[GGA-PBE] Th3Pt3As4 (I-43d): net magnetic moment μ = 0.0 Bohr magnetons per atom
[HSE06 hybrid DFT] Tl2MnCl6 (I-4): HSE06 band gap = 1.43 eV
[HSE06 hybrid DFT] niobium dioxide fluoride (Amm2, #38): calculated min. direct gap = 4.49 eV [measured: NbO2F (alloy, Pm-3m): band gap 3.2 eV]
[r²SCAN+rVV10] AcOI2 (C2/m, #12): bulk modulus B = 23 GPa
[a learned potential, harmonic, on a structure that the potential relaxed and DFT didn't] sodium barium orthovanadate (P3m1, #156): minimum optical mode frequency at Γ from a machine-learning force field (MLFF, imaginary modes negative) = -118 cm-1, highest Γ-point phonon frequency without LO-TO splitting (machine-learning potential) = 906 cm-1, lowest phonon frequency at cell-doubling wavevectors from a machine-learning potential (negative if imaginary) = -118 cm-1, largest imaginary phonon frequency from a machine-learning potential (given as negative, 0 if none) = -118 cm-1, highest phonon frequency from a machine-learned interatomic potential = 974 cm-1
[r²SCAN+U] Sm2Mo2O7 (I41/a) (remark: 4f moments left out): net magnetic moment μ = 0.4 Bohr magnetons per atom
[r²SCAN+rVV10] MnZn3Te4 (P-43m, #215): maximum local magnetic moment = 4.34 μ_B, volume magnetization μ_0M = 0.00 T, E(lowest non-FM order) − E(FM) = -13 meV per magnetic atom
[r²SCAN+rVV10] CoS (P4/nmm): atomic volume = 16 Å³ per atom [measured: CoS (P63/mmc): volume 12.66 Å³/atom (diffraction)]